NaClO3 in P213 by r2SCAN0 => static dielectric constant 4.9; vs expt.: static permittivity = 5.76 (301 K, at 1 kHz, constant stress)
rutile-type OsO2 by PBEsol => formation energy -0.98 eV/atom; vs expt.: formation enthalpy = -295.8 kJ/mol (298.15 K, solid-electrolyte emf with DSC heat capacity)
coulsonite (FeV2O4) by PBE => net magnetic moment 0.00 μB/atom; vs expt.: saturation moment per atom = 0.279 μB (spinel, 4.2 K)
o-TbMnO3 by AM05 => volume 11.1 Å³/atom; vs expt.: volume = 11.43 Å³/atom (diffraction)